formula	space group	case	method	remark	result	experiment
tetragonal Tl2Co2Ir2ZrHf	No. 115	-	DFT-HSE06	-	net magnetic moment μ 0.3 μ_B/atom	-
trigonal ZnCd5SSe5	No. 156	-1% biaxial strain parallel to (0001)	GLLB-SC	-	direction-averaged hole mass mh (harmonic mean) 0.304 m_e	-
Cu2PdAuSn2	P4/nmm	-	DFT-PBEsol	-	B0 121 GPa	-
trigonal In3Pt2	No. 164	-	DFT (LDA)	-	DOS within ~0.2 eV of EF 0.240 states/eV per atom	-
triclinic ordered Ta0.5Nb0.5Pt7	No. 2	-	r2SCAN+rVV10	doubtful: it includes the strain energy of another functional's geometry	formation energy from the elements -0.4 eV per atom	-
monoclinic Al2NaS3I	No. 8	-	TASK	doubtful	direction-averaged hole mass mh (harmonic mean) 0.802 m_e	-
monoclinic Ga5InP2As4	No. 6	(001) biaxial strain, ε∥ = +2.4%, ε⊥ = 0	DFT-PBEsol	-	calculated bandgap 0.2 eV	-
monoclinic indium arsenate (InAsO4)	No. 14	-	DFT-PBEsol	-	B0 183 GPa	-
YHfPt6	P4/mmm	-	MACE-MPA-0 (machine-learned potential)	-	average volume per atom 17 Å^3/atom	-
orthorhombic Ni6VTa	No. 25	+3.6% biaxial strain parallel to (010)	PET-OMat-S (machine-learned potential)	-	average volume per atom 12 Å^3/atom	-
orthorhombic Fe5Ge2	No. 72	-2% biaxial strain parallel to (001)	DFT-r2SCAN	doubtful: it relaxed to a cell whose proportions differ from the given one's by over 8%	average volume per atom 13 Å^3/atom	-
monoclinic VTiS3Se	No. 6	-	DFT-HSE06	-	DOS within ~0.2 eV of EF 0.188 states/eV per atom; spin polarisation of the electronic states near the Fermi level 54.82 %; largest single-site spin moment (m_max) 1.412 μ_B	-
NaAlSiS4	I-4	-	DFT (LDA)	doubtful: it includes the strain energy of another functional's geometry	formation energy from the elements -1.1 eV per atom	-
trigonal SnMoZrS6	No. 156	-	r2SCAN+rVV10	-	formation energy from the elements -1.0 eV per atom	-
AgSc2CSn	P4/mmm	on the lattice of MgSc2CSn	MACE-MPA-0 (machine-learned potential)	-	elastic stiffness coefficient c44 61.50 GPa; νH 0.235; vL (polycrystal) 5.589 km s⁻¹; isotropic aggregate VS 3.291 km s⁻¹; Debye temperature derived from elastic moduli 415.2 K	-
Fe4PtPd	F-43m	-1% uniaxial strain along [001]	DFT (LDA)	-	average volume per atom 12 Å^3/atom	-
rhombohedral SbInPAs	No. 160	P = 4 GPa	DFT-HSE06	-	calculated bandgap 0.0 eV	-
LaZr2Sn	Cmcm	-	WC	-	calculated bandgap 0.0 eV	-
rhombohedral potassium niobate	-	sheared by +1.5% between the [11-20] and [1-100] axes	DFT-PBEsol	-	energy difference ΔE with respect to the unstrained lattice 0.641 meV atom⁻¹; shear component of the stress tensor 1.070 GPa	-
ferroelectric LiTaO3	R3c	+1% uniaxial strain along [1-100]	r2SCAN0	-	calculated minimum direct energy gap 6.392 eV	unstrained LiTaO3 (R3c): smallest direct gap 4.9 eV (298 K)
orthorhombic Cu3Ti2	No. 63	-	EAM (force field)	doubtful: it relaxed to a cell whose proportions differ from the given one's by over 8%	VRH shear modulus G 29.98 GPa; VRH-averaged elastic modulus E 82.62 GPa; νH 0.378; vL (polycrystal) 4.779 km s⁻¹; isotropic aggregate VS 2.117 km s⁻¹; Debye temperature derived from elastic moduli 293.6 K	-
In2GaAlSb4	Amm2	+1% biaxial strain in the (001) plane	DFT-PBEsol	without LO-TO splitting	highest Γ-point phonon frequency 294 cm^-1	-
cubic tungsten triselenide (WSe3)	No. 221	-	optB88-vdW	doubtful: it includes the strain energy of another functional's geometry	formation energy from the elements 0.2 eV per atom	-
trigonal Mg7HgS6Se2	No. 156	-	r2SCAN+rVV10	-	direction-averaged hole mass mh (harmonic mean) 0.526 m_e	-
triclinic ZnCd2PbSe4	No. 1	P1 site ordering, fraction of unlike pairs = 58%	OFR2	doubtful: it includes the strain energy of another functional's geometry	formation energy from the elements -0.6 eV per atom	-
tetragonal AlMn3V2	No. 123	-	BLYP	doubtful: it includes the strain energy of another functional's geometry	formation energy from the elements -0.2 eV per atom	-
rhombohedral Cr3HfC2N2	No. 166	-	DFT-r2SCAN	not the ground state	calculated bandgap 0.0 eV	-
double perovskite NbLa2LiO6	-	-	DFT-HSE06	-	lattice constant a 5.599 Å; lattice constant b 5.794 Å; lattice constant c 9.676 Å; mass density 6.117 g/cm³; mean NN distance 2.075 Å; conventional unit cell angle β 125.0 °	a = 5.603, b = 5.763 Å (3.5 K, neutron powder diffraction, on the paper's own axes)
tetragonal GaAg2BSe4	No. 82	-	DFT-PBEsol	-	calculated bandgap 0.8 eV	-
orthorhombic Ga2MgGeN4	No. 25	in the unit cell of MgGa2SnN4	DFT-r2SCAN	-	mean NN distance 1.927 Å; mean distance d_avg of the 4 nearest atoms from the Ge site 1.937 Å	-
tetragonal Ni2NpSi2	No. 139	-	HSE12	not the ground state	DOS within ~0.2 eV of EF 0.406 states/eV per atom; spin polarisation of the electronic states near the Fermi level -30.95 %; largest single-site spin moment (m_max) 3.087 μ_B	-
cubic TaFeSr2O6	No. 225	-	SCAN	-	average volume per atom 13 Å^3/atom	TaFeSr2O6 (P21/c): volume 12.57 Å³/atom (diffraction)